In2Al6Sb5As3 [P3m1] / r2SCAN+rVV10 / volume: 28.1 Å³/atom
Na2ScBiSe2S2 [P2/m], (001) biaxial strain, ε = +1% / r2SCAN / strong optical absorption onset E_onset at 10 μm⁻¹: 2.644 eV / R(589 nm): 27.66 % / index of refraction n for 589 nm light: 3.219 / extinction coefficient k at 589 nm: 0.001 / index of refraction n for 193 nm light: 0.808 / extinction coefficient k at 193 nm: 1.555
Pd5Ag [C2/m], (001) biaxial strain, ε = +2% / r2SCAN+D3(BJ)-ATM / N(E) within ~0.2 eV of E_F: 1.615 states/eV per atom / strain energy per atom: 9.854 meV per atom / mean in-plane stress (negative in compression): 4.916 GPa
Ti6Ga2Se [Fm-3m] / HSE06 / lowest ω_opt(Γ) (< 0 if imaginary): 118.1 cm-1
C6H6N4O2 [P-1], 6 GPa / r2SCAN+D3(BJ) (remark: doubtful: the cell isn't fully relaxed) / volume: 7.5 Å³/atom; vs measured: C6H6N4O2 (P-1) at ambient pressure: volume 9.31 Å³/atom (153 K, diffraction)
Al2PoTe2 [Imm2] / PBEsol / aggregate shear-wave velocity V_S: 1.720 km/s / elastic-constant Debye temperature T_D: 178.9 K
Na2AuCoO4 [Pm], (100) biaxial strain, ε = -2% / PBEsol / largest on-site spin moment: 1.487 μ_B / strain energy per atom: 4.028 meV per atom / mean in-plane stress (negative in compression): -2.103 GPa
GeSb2Se4, sheet / HSE12s (remark: doubtful) / IP: 5.07 eV
Pb6STe5 [C2/m], (010) biaxial strain, ε = -1% / r2SCAN / strain energy per atom: 1.851 meV per atom / mean in-plane stress (negative in compression): -0.888 GPa
BaSi7P10 [P1] / PET-OMat-S (machine-learned potential) / G_H: 36.65 GPa / VRH Young's modulus: 88.70 GPa / Poisson's ratio from the Hill-averaged bulk and shear moduli: 0.210 / longitudinal wave speed c_L in a polycrystal: 5.911 km/s / aggregate shear-wave velocity V_S: 3.582 km/s / elastic-constant Debye temperature T_D: 428.6 K
PtCuGaCd [F-43m] / HSE06 / lowest ω_opt(Γ) (< 0 if imaginary): 89.46 cm-1
ScSbSe3 [P21/m], (001) biaxial strain, ε = +1.6% / SevenNet-l3i5+D3(BJ) (machine-learned potential) / volume: 26.0 Å³/atom
MgCdPt4Ga2 [Cmmm] / LDA / N(E) within ~0.2 eV of E_F: 0.261 states/eV per atom
Au2Al2SeS3 [C2], in the unit cell of Ag2Al2SeS3 / r2SCAN / CBM effective mass: 0.33 m_e
anorpiment (As2S3), 0.5 GPa / HSEsol / calculated bandgap energy: 2.51 eV; vs measured: As2S3 (amorphous) at ambient pressure: optical gap 2.22 eV
Ni2AuCuSn4 [P-3m1] / PBEsol / volume: 18.3 Å³/atom
Ag2CuInS4 [Aem2] / r2SCAN / N(E) within ~0.4 eV of E_F: 0.636 states/eV per atom / configurational energy (I-4 ordering taken as zero): 6.564 meV per atom
Cd5Mg2Te7 [R3m], -0.8% [0001] uniaxial strain / HSE06 / calculated bandgap energy: 1.88 eV
CsKOsO4 [I-4] / BLYP / lowest ω_opt(Γ) (< 0 if imaginary): 59.34 cm-1
NbMo4PtAl2 [Pm] / PBEsol / volume: 15.3 Å³/atom
CSe2 [P42/mnm] / HSE06+D3 / calculated smallest direct gap: 3.279 eV
Sr3RuFe2O9 [P-3m1], (11-20) biaxial strain, ε = -0.5% / r2SCAN / relative change in the (11-20) interplanar spacing: 0.291 %
Rb3CoH6 [Fm-3m] / r2SCAN / CBM effective mass: 0.73 m_e
SrTeWO6 [P3] / PET-OMat-S (machine-learned potential) / bulk elastic modulus: 57 GPa